Simulation summary

formula	space group	case	method	remark	result	experimental value
CrVO4-type PVO4	Cmcm, no. 63	-3.6% uniaxial deformation along [100]	DFT (r2SCAN)	not the ground state	highest spin magnetic moment among all atomic sites 1.888 Bohr magnetons	unstrained PVO4 (Cmcm): ordered moment 0.8 μB (for V, 2 K, neutron powder diffraction)
Ca3LuNiO6	R-3c, no. 167	-	DFT (r2SCAN)	-	highest spin magnetic moment among all atomic sites 0.990 Bohr magnetons	-
Na5MnO5	C2/c, no. 15	↑↓↑↓ spin stacking of (001) planes	DFT (PBE)	-	highest spin magnetic moment among all atomic sites 1.565 Bohr magnetons	-
Sr2TiRuO6	I4/m, no. 87	-	hybrid DFT (HSE06)	-	highest spin magnetic moment among all atomic sites 1.184 Bohr magnetons	-
LuNiAs	Cmcm, no. 63	-	DFT (PBE)	-	highest spin magnetic moment among all atomic sites 0.000 Bohr magnetons	-
Li2Ag3FeF8	R-3m, no. 166	-	DFT (r2SCAN)	-	highest spin magnetic moment among all atomic sites 4.280 Bohr magnetons	-
KMnSbO4	R-3, no. 148	-	PBE+U	-	highest spin magnetic moment among all atomic sites 4.590 Bohr magnetons	-
La2Mn2O3Se2	I4/mmm, no. 139	-3% uniaxial deformation along [100]	DFT-LDA	-	highest spin magnetic moment among all atomic sites 4.458 Bohr magnetons	unstrained La2Mn2O3Se2 (I4/mmm): ordered moment 4.147 μB (for Mn, 6 K, neutron powder diffraction)
SrMnGe2O7	Cmcm, no. 63	-	PBE+U	-	highest spin magnetic moment among all atomic sites 2.750 Bohr magnetons	-
CdMnSSe	R3m, no. 160	-	DFT (PBE)	not the ground state	highest spin magnetic moment among all atomic sites 4.266 Bohr magnetons	-
PbSrFeBiO6	F-43m, no. 216	4 GPa	hybrid DFT (HSE06)	-	highest spin magnetic moment among all atomic sites 3.070 Bohr magnetons	-
MnNiGeO4	Imma, no. 74	-	DFT (r2SCAN)	-	highest spin magnetic moment among all atomic sites 4.510 Bohr magnetons	-
Ba2WCrO6	I4/mmm, no. 139	-	PBE+U	-	highest spin magnetic moment among all atomic sites 3.670 Bohr magnetons	-
LiMnAs	P4/nmm, no. 129	-	DFT (PBE)	-	highest spin magnetic moment among all atomic sites 3.545 Bohr magnetons	ordered moment 3.72 μB (for Mn, at 1.6 K, by neutron diffraction, on a powder)
SrPbNd4O8	Amm2, no. 38	(010) plane strained biaxially by +3%, remaining dimensions unchanged	DFT (PBE)	-	highest spin magnetic moment among all atomic sites 2.901 Bohr magnetons; average in-plane stress (σxx + σyy)/2 (tensile > 0) 5.099 GPa	-
MnGa4	Im-3m, no. 229	-	DFT (PBEsol)	-	highest spin magnetic moment among all atomic sites 1.203 Bohr magnetons	ordered moment 0.8 μB (cubic PtHg4 type, for Mn, 1.5 K, neutron powder diffraction)
Ir2CoAl3	C2/m, no. 12	+1.2% uniaxial deformation along [010]	DFT (PBEsol)	-	highest spin magnetic moment among all atomic sites 0.120 Bohr magnetons; strain energy Es 1.640 meV/atom; axial stress under uniaxial loading (tensile positive) 3.417 GPa	-
La4Mn3O10	I4/mmm, no. 139	-	DFT (r2SCAN)	-	highest spin magnetic moment among all atomic sites 4.080 Bohr magnetons	-
CdMnTe2	P3m1, no. 156	1.5 GPa	LAK	-	highest spin magnetic moment among all atomic sites 4.382 Bohr magnetons	-
GdIr4Ge12	Im-3	-	PBE+U	-	highest spin magnetic moment among all atomic sites 6.910 Bohr magnetons	-
Li2SrV2O7	Cmcm, no. 63	-	PBE+U	-	highest spin magnetic moment among all atomic sites 0.000 Bohr magnetons	-
CuMnTaO4	P4322, no. 95	-	DFT (r2SCAN)	-	highest spin magnetic moment among all atomic sites 4.500 Bohr magnetons	-
NbMoO5	Amm2, no. 38	under biaxial strain of -2.25% in the (001) plane	DFT (PBEsol)	doubtful	highest spin magnetic moment among all atomic sites 0.186 Bohr magnetons	-
EuO (europium monoxide)	Fm-3m, no. 225	+1% uniaxial deformation along [111]	PBE+U	-	highest spin magnetic moment among all atomic sites 6.848 Bohr magnetons	unstrained EuO (rock salt, Fm-3m): ordered moment 6.9 μB (for Eu)